1. wurtzite InN (P63mc), -1.5% biaxial strain in the (10-10) plane: r2SCAN cell parameter along the c axis 5.642 Å, density 6.954 g/cm³, average distance from each atom to its closest neighbor 2.152 Å, shortest In–neighbor distance in the first coordination shell 2.152 Å, distance from In to its farthest first-shell neighbor 2.160 Å, out-of-plane strain normal to (10-10) 1.369 %; vs expt.: unstrained InN (wurtzite, P63mc): a = 3.54, c = 5.71 Å, density = 6810 kg/m³, or 6.81 g/cm³ (300 K)
2. GaPtSrBa (R3m): r2SCAN (remark: doubtful: two programs disagree under PBEsol) cell parameter along the c axis 25.29 Å
3. geikielite (MgTiO3) (R-3), +3% biaxial strain in the (11-20) plane: r2SCAN cell parameter along the c axis 14.29 Å, density 3.752 g/cm³, average distance from each atom to its closest neighbor 1.904 Å, shortest O–neighbor distance in the first coordination shell 1.853 Å, distance from O to its farthest first-shell neighbor 2.228 Å, out-of-plane strain normal to (11-20) -2.021 %; vs expt.: unstrained MgTiO3 (geikielite, R-3): a = 5.054, c = 13.905 Å (powder, 298 K, after cooling from 890 C, X-ray diffraction); unstrained MgTiO3 (geikielite, ilmenite type, R-3): density = 3.896 g/cm³ (299 K, X-ray diffraction)
4. MgZn5Te6 (P3m1), +0.8% biaxial strain in the (10-10) plane: r2SCAN cell parameter along the c axis 21.65 Å, density 5.204 g/cm³, average distance from each atom to its closest neighbor 2.667 Å, shortest Zn–neighbor distance in the first coordination shell 2.656 Å, distance from Zn to its farthest first-shell neighbor 2.676 Å, out-of-plane strain normal to (10-10) -0.604 %
5. RuCuBi2O6 (R3), at 4 GPa: PBEsol (remark: not the ground state; doubtful) cell parameter along the c axis 13.16 Å, distance from Ru to its farthest first-shell neighbor 1.987 Å
6. ZnSiSb2 (I-42d), (100)-plane biaxial strain: -0.5%: HSE06 cell parameter along the c axis 11.88 Å, density 5.099 g/cm³, average distance from each atom to its closest neighbor 2.598 Å, shortest Zn–neighbor distance in the first coordination shell 2.640 Å, distance from Zn to its farthest first-shell neighbor 2.641 Å, out-of-plane strain normal to (100) 0.444 %
7. CoFe2Ge (P4/mmm), (100)-plane biaxial strain: +0.5%: r2SCAN cell parameter along the c axis 3.776 Å, density 8.221 g/cm³, average distance from each atom to its closest neighbor 2.551 Å, shortest Fe–neighbor distance in the first coordination shell 2.551 Å, distance from Fe to its farthest first-shell neighbor 2.618 Å, out-of-plane strain normal to (100) -0.649 %
8. CaCuO2 (P4/mmm), -1% uniaxial strain along [100]: r2SCAN cell parameter along the c axis 3.167 Å, density 4.864 g/cm³, average distance from each atom to its closest neighbor 2.048 Å, shortest Ca–neighbor distance in the first coordination shell 2.471 Å, distance from Ca to its farthest first-shell neighbor 2.493 Å, mean strain normal to the load axis 0.294 %; vs expt.: unstrained CaCuO2 (P4/mmm): a = 3.853, c = 3.177 Å (powder)
9. ZnPt2Sc (I4/mmm), -0.75% [100] uniaxial strain: r2SCAN cell parameter along the c axis 7.442 Å, density 13.32 g/cm³, average distance from each atom to its closest neighbor 2.756 Å, shortest Zn–neighbor distance in the first coordination shell 2.754 Å, distance from Zn to its farthest first-shell neighbor 2.896 Å, mean strain normal to the load axis 0.288 %
10. CrSc2CuO6 (C2/m): r2SCAN (remark: doubtful: two programs disagree under PBEsol) cell parameter along the c axis 4.913 Å, lattice angle β of the conventional cell 120.2 °
11. α-AgGaO2 (R-3m), +3% uniaxial strain along [1-100]: PBEsol cell parameter along the c axis 18.48 Å, density 7.164 g/cm³, average distance from each atom to its closest neighbor 2.015 Å, shortest Ga–neighbor distance in the first coordination shell 1.992 Å, distance from Ga to its farthest first-shell neighbor 2.039 Å, mean strain normal to the load axis -0.634 %; vs expt.: unstrained AgGaO2 (3-layer polytype, R-3m): a = 2.991, c = 18.555 Å (powder XRD)
12. CO2 (carbon dioxide) (R-3m), 1.5 GPa: HSE06+D3 (remark: doubtful: two programs disagree under rVV10) cell parameter along the c axis 5.247 Å, volume change -13.48 %